First-principles data

According to r2SCAN+rVV10, KSr2ScCu2Zn2 (space group P-6m2) has a net moment of 0.00 μB per atom.

According to r2SCAN+rVV10, Bi4Y2O8Te (space group P4_2/mcm, #132) has a calculated band gap of 0.90 eV.

At the r²SCAN level, the (001) face of Cu3Ni5W (space group Pmmn, #59) shows an adsorption energy of whole H2O in r2SCAN of -0.56 eV.

According to r²SCAN, MoTeSe (space group Pnnm, #58) has a net moment of 0.00 μB per atom.

According to HSE06, CuAg2PO4 (space group P1, #1) has a net moment of 0.00 μB per atom.

According to r²SCAN, silicon(IV) oxide (space group P6/mmm, #191) has an energy of formation of -2.99 eV per atom. Experimentally, SiO2 (P3121) has a formation enthalpy of -910.9 kJ/mol (298 K, Kubaschewski thermochemical tables).

At the r²SCAN level, dirubidium tungstate (space group I4/mmm, #139) shows an energy of formation of -2.23 eV per atom.

According to r2SCAN+rVV10, Th2CSb (space group R-3m, #166) has a density of 9.95 g/cm³, a cohesive energy of 6.52 eV/atom and a states at Fermi level of 0.603 per eV per atom.